Calculated properties

K₂NaCl₃ [P3̄m1] (-1.2% equibiaxial strain in (0001)) was studied in PBE, where its direction-averaged in-plane stress σip (positive for tension) equals -0.366 GPa.
Within PET-MAD-S 1.6+D3(BJ) (machine-learned potential), BaSrZr2O6 [Amm2] is found to have a V/N of 14 Å^3/atom.
Zn₂SSe [P3m1] (+3% equibiaxial strain in (0001)) was studied in HSE06@PBE, where its calculated E_gap equals 2.5 eV.
Ba2ZrNbO6 [P4/mmm] was studied in r2SCAN, where its density of electronic states g(E) within roughly 0.2 eV on either side of the Fermi level equals 0.270 states/eV per atom.
YAlN₂ [I4₁/amd] was studied in PET-OMat-S+D3(BJ) (machine-learned potential), where its formation energy from the elements equals -1.4 eV/atom.
Co₂₁B₆Sn₂ [Fm3̄m] was studied in PBE, where its lattice parameter a equals 10.56 Å. In the lab, it shows a = 10.601 Å (Cr23C6 type (tau)).
BaSr₂Ti₂SnO₉ [P3m1] (+1% equibiaxial strain in (112̄0)) was studied in rSCAN, where its directional harmonic mean hole mass ⟨1/mh*⟩⁻¹ equals 1.238 m0.
Within HSE06@PBE, Mg₂SiO₄ [P3̄m1] (+2% [0001] uniaxial strain, lateral dimensions fixed) is found to have a calculated E_gap of 6.4 eV. Experimentally, unstrained Mg2SiO4 (forsterite, Pnma) has a band gap of 8.4 eV (single crystal).
Ni2In-type CaH2 [P63/mmc] was studied in PET-MAD-S 1.6 (machine-learned potential), where its V/N equals 11 Å^3/atom. In experiments on CaH2 (Pnma), the volume is 12.25 Å³/atom (150 K, diffraction).
Within AM05, CrTiCN [R3m] (lattice parameters set to VTiCN values) is found to have a net magnetic moment μ of 0.3 μB per atom.
ZrTiO₄ [I4̄m2] (+2% equibiaxial strain in (001)) was studied in LDA, where its CBM effective mass equals 0.67 m0.
Within r2SCAN, rhombohedral double perovskite Ba₂BiTaO₆ (+1.6% equibiaxial strain in (0001)) is found to have a strain energy of 5.902 meV per atom and a direction-averaged in-plane stress σip (positive for tension) of 3.715 GPa.
Within PBE, Ca₂ZrSnO₆ [P4/mmm] (remark: without LO-TO splitting) is found to have a highest-frequency Γ mode without LO–TO splitting of 789 cm-1.
Mn₂SbPb [P6̄m2] (+1% equibiaxial strain in (0001)) was studied in MS2, where its net magnetic moment μ equals 1.7 μB per atom.
Cs2KInI6 [Fm-3m] (+1.2% biaxial strain in the (001) plane) was studied in r2SCAN, where its CBM effective mass equals 0.38 m0.
Within PBEsol, rock-salt NbC [Fm3̄m] (+1.6% equibiaxial strain in (001)) is found to have a frequency of the lowest Γ-point optical mode (negative values denote imaginary frequencies) of 489.9 cm-1.
VW₂N₃ [P6̄m2] was studied in rSCAN, where its formation energy from the elements equals -0.6 eV/atom.
Sn₂CGe [R3m] (+1.5% equibiaxial strain in (0001)) was studied in LDA, where its density of electronic states g(E) within roughly 0.2 eV on either side of the Fermi level equals 0.174 states/eV per atom, its strain energy equals 4.025 meV per atom and its direction-averaged in-plane stress σip (positive for tension) equals 2.113 GPa.
TaW₆Mo [P2/m] was studied in PET-OMAD-S (machine-learned potential), where its modulus of rigidity (Hill average) equals 106.5 GPa, its Young's modulus E in the Hill approximation equals 282.9 GPa, its Poisson's ratio from the Hill-averaged bulk and shear moduli equals 0.329, its vL (polycrystal) equals 4.805 km s⁻¹, its transverse wave speed cT in a polycrystalline solid equals 2.428 km s⁻¹ and its Debye temperature from elastic constants equals 322.6 K.
MoSeTe [P6̄m2] was studied in PBE+D3(BJ) (remark: doubtful), where its average ε∞ equals 17.11 and its directionally averaged long-wavelength refractive index equals 4.136.
Within r2SCAN, CoSi [P2₁3] (lattice parameters set to RhSi values) is found to have a vL (polycrystal) of 3.893 km s⁻¹, a transverse wave speed cT in a polycrystalline solid of 3.139 km s⁻¹ and a Debye temperature from elastic constants of 422.8 K. When unstrained CoSi (P213) is measured, the Debye temperature is 510 K (calorimetric).
Within PBE, VCoP [Pnma] is found to have a formation energy from the elements of -0.8 eV/atom.
Within PBE, Zr₂Ti₃N₅ [C2/m] (-0.75% equibiaxial strain in (001)) is found to have a V/N of 11 Å^3/atom.
Within PBE, Mn2CdZn [P4/mmm] is found to have a density ρ of 7.752 g/cm³, an average nearest-neighbour interatomic distance of 2.697 Å, a lattice parameter a of 2.866 Å and a lattice parameter c of 7.500 Å.